Computed values

Q: What does PBE+D3(BJ) give for TiSnS₂Se₂ (C2/m, monoclinic) (+3% [010] uniaxial strain)?
A: The lattice constant a is 13.05 Å, the lattice constant b is 3.687 Å, the lattice constant c is 6.406 Å, the density is 4.811 g/cm³, the mean distance to the nearest neighbour is 2.536 Å and the shortest distance from S to its first shell of neighbours is 2.473 Å.

Q: What does PBE give for YSc₂In₂N₅ (yttrium scandium indium nitride) (R-3m, rhombohedral)?
A: The lattice constant a is 3.331 Å, the lattice constant c is 39.83 Å, the density is 6.228 g/cm³ and the mean distance to the nearest neighbour is 2.324 Å.

Task: estimate the PBEsol result for θ-TaN (P-6m2).
Answer: lattice constant a 2.924 Å, lattice constant c 2.871 Å, density 15.23 g/cm³, mean distance to the nearest neighbour 2.216 Å, shortest distance from Ta to its first shell of neighbours 2.216 Å and longest distance from Ta to its first shell of neighbours 2.216 Å
Experimentally, it has a = 2.938, c = 2.883 Å (diffraction). Experimentally, TaN (hexagonal, P-62m) has a density of 14.1 g/cm³ (directly measured, not X-ray density).

Task: estimate the PBE result for GeWO₅ (Pmma, orthorhombic) (+0.5% [100] uniaxial strain).
Answer: lattice constant a 6.800 Å, lattice constant b 3.730 Å, lattice constant c 6.161 Å, density 7.152 g/cm³, mean distance to the nearest neighbour 1.899 Å and shortest distance from Ge to its first shell of neighbours 1.865 Å

Q: What does PBEsol give for HfPtSi (F-43m)?
A: The lattice constant a is 6.036 Å, the density is 12.13 g/cm³ and the mean distance to the nearest neighbour is 2.614 Å.

Task: estimate the PBEsol result for SnGeSi2O8 (Pmmm) (+3% biaxial strain in the (001) plane).
Answer: lattice constant a 2.956 Å, lattice constant b 6.418 Å, lattice constant c 6.247 Å, density 5.263 g/cm³, mean distance to the nearest neighbour 1.871 Å and shortest distance from Si to its first shell of neighbours 1.800 Å

Task: estimate the PBE+U result for LaMn₂NbO₆ (lanthanum manganese niobium oxide) (Pc, monoclinic).
Answer: lattice constant a 5.533 Å, lattice constant b 5.752 Å, lattice constant c 9.765 Å and β of the conventional cell 124.3 °

Q: What does PBEsol give for Ga5As3Sb2 (R3m) (+3.6% biaxial strain in the (11-20) plane)?
A: The lattice constant a is 4.234 Å, the lattice constant c is 52.37 Å, the density is 5.152 g/cm³, the mean distance to the nearest neighbour is 2.544 Å, the shortest distance from As to its first shell of neighbours is 2.500 Å and the longest distance from As to its first shell of neighbours is 2.586 Å.

Task: estimate the rev-vdW-DF2 result for MnNi₂SnS₆ (manganese nickel tin sulfide) (Cm, monoclinic) (+1.5% equibiaxial strain in (001)).
Answer: lattice constant a 6.291 Å, lattice constant b 10.74 Å, lattice constant c 5.794 Å, density 4.639 g/cm³, mean distance to the nearest neighbour 2.223 Å and shortest distance from S to its first shell of neighbours 2.079 Å

Task: estimate the PBE result for Ni₄Ge₈Si (I4₁/a, tetragonal).
Answer: lattice constant a 14.20 Å and lattice constant c 4.293 Å

Q: What does PBEsol give for BaAl₂ZrO₆ (barium aluminum zirconium oxide) (P2₁/m, monoclinic) (under 6 GPa pressure)?
A: The lattice constant a is 5.256 Å, the lattice constant b is 9.315 Å, the lattice constant c is 5.301 Å, the density is 4.845 g/cm³, the mean distance to the nearest neighbour is 1.855 Å and the shortest distance from O to its first shell of neighbours is 1.725 Å.

Q: What does PBEsol give for Ga₄Al₂P₅Sb (Cm, monoclinic) (+0.8% equibiaxial strain in (010))?
A: The lattice constant a is 20.60 Å, the lattice constant b is 3.913 Å, the lattice constant c is 6.863 Å, the density is 3.879 g/cm³, the mean distance to the nearest neighbour is 2.384 Å and the shortest distance from P to its first shell of neighbours is 2.337 Å.

Q: What does PBE give for aluminum oxide (R3m, rhombohedral) (+0.8% [0001] uniaxial strain)?
A: The lattice constant a is 3.031 Å, the lattice constant c is 17.64 Å, the density is 3.619 g/cm³, the mean distance to the nearest neighbour is 1.885 Å, the shortest distance from Al to its first shell of neighbours is 1.750 Å and the longest distance from Al to its first shell of neighbours is 2.008 Å.
Measurements on unstrained Al2O3 (hexagonal, R-3c) find a density of 4 g/cm³.

Task: estimate the r2SCAN result for MoRuN (molybdenum ruthenium nitride) (I-4m2, tetragonal) (under 4 GPa pressure).
Answer: lattice constant a 4.128 Å, lattice constant c 8.141 Å, density 10.10 g/cm³, mean distance to the nearest neighbour 2.055 Å, shortest distance from Ru to its first shell of neighbours 2.068 Å and longest distance from Ru to its first shell of neighbours 2.169 Å

Q: What does PBEsol give for InGa₂Sb₃ (indium gallium antimonide) (Imm2, orthorhombic) (-1% equibiaxial strain in (001))?
A: The lattice constant a is 4.372 Å, the lattice constant b is 13.12 Å, the lattice constant c is 6.311 Å, the density is 5.684 g/cm³, the mean distance to the nearest neighbour is 2.664 Å and the shortest distance from Sb to its first shell of neighbours is 2.638 Å.

Q: What does PBEsol give for SC16 gallium(III) arsenide (Pa-3, cubic) (under 2 GPa pressure)?
A: The lattice constant a is 6.866 Å, the density is 5.937 g/cm³, the mean distance to the nearest neighbour is 2.417 Å, the shortest distance from As to its first shell of neighbours is 2.417 Å, the longest distance from As to its first shell of neighbours is 2.473 Å and the change in volume is -2.728 %.
In experiments on GaAs (F-43m) at ambient pressure, the density is 5.31 g/cm³ (crystalline).

Q: What does r2SCAN give for YSc₄GaN₆ (yttrium scandium gallium nitride) (Cmmm, orthorhombic) (-0.8% equibiaxial strain in (010))?
A: The lattice constant a is 4.526 Å, the lattice constant b is 13.61 Å, the lattice constant c is 4.521 Å, the density is 5.039 g/cm³, the mean distance to the nearest neighbour is 2.231 Å and the shortest distance from Ga to its first shell of neighbours is 2.237 Å.

Q: What does PBE give for SrMgOS (R3m, rhombohedral)?
A: The lattice constant a is 3.714 Å, the lattice constant c is 18.14 Å, the density is 3.679 g/cm³, the mean distance to the nearest neighbour is 2.512 Å, the shortest distance from Sr to its first shell of neighbours is 2.509 Å and the longest distance from Sr to its first shell of neighbours is 2.509 Å.

Q: What does PBEsol give for Hf₂Zr₄CB₅ (P3m1, trigonal)?
A: The lattice constant a is 3.380 Å, the lattice constant c is 16.82 Å, the density is 7.866 g/cm³, the mean distance to the nearest neighbour is 2.385 Å, the shortest distance from Hf to its first shell of neighbours is 2.329 Å and the longest distance from Hf to its first shell of neighbours is 2.442 Å.

Task: estimate the LDA result for ordered PbS₀.₈Se₀.₂ (I4/mmm, tetragonal) (under 4.5 GPa pressure).
Answer: lattice constant a 4.080 Å, lattice constant c 28.84 Å, density 8.599 g/cm³, mean distance to the nearest neighbour 2.862 Å, shortest distance from Pb to its first shell of neighbours 2.848 Å and longest distance from Pb to its first shell of neighbours 2.949 Å

Task: estimate the PBEsol result for α-CsCl (Pm-3m) (-0.75% biaxial strain in the (111) plane).
Answer: lattice constant a 4.060 Å, density 4.178 g/cm³, mean distance to the nearest neighbour 3.505 Å, shortest distance from Cs to its first shell of neighbours 3.505 Å, longest distance from Cs to its first shell of neighbours 3.549 Å and strain normal to the (111) plane 0.652 %
Experimentally, unstrained CsCl (CsCl type, Pm-3m) has a = 4.123 Å (298 K). Experimentally, unstrained CsCl (Pm-3m) has a density of 3.988 g/cm³ (single crystal, 298 K).

Task: estimate the PBEsol result for intermetallic CoCu (P-6m2, hexagonal).
Answer: lattice constant a 2.461 Å, lattice constant c 4.184 Å, density 9.269 g/cm³, mean distance to the nearest neighbour 2.461 Å, shortest distance from Co to its first shell of neighbours 2.461 Å and longest distance from Co to its first shell of neighbours 2.529 Å

Q: What does rev-vdW-DF2 give for cubic GeTe (Fm-3m)?
A: The lattice constant a is 5.988 Å, the density is 6.195 g/cm³, the mean distance to the nearest neighbour is 2.994 Å and the shortest distance from Ge to another atom is 2.994 Å.
As measured, it has a = 6.02 Å (cubic) and a density of 6.14 g/cm³ (halite).

Task: estimate the PBE result for CdSn₂ZnO₄ (cadmium tin zinc oxide) (Imm2, orthorhombic).
Answer: lattice constant a 5.597 Å, lattice constant b 5.698 Å, lattice constant c 9.351 Å, density 5.337 g/cm³ and mean distance to the nearest neighbour 2.120 Å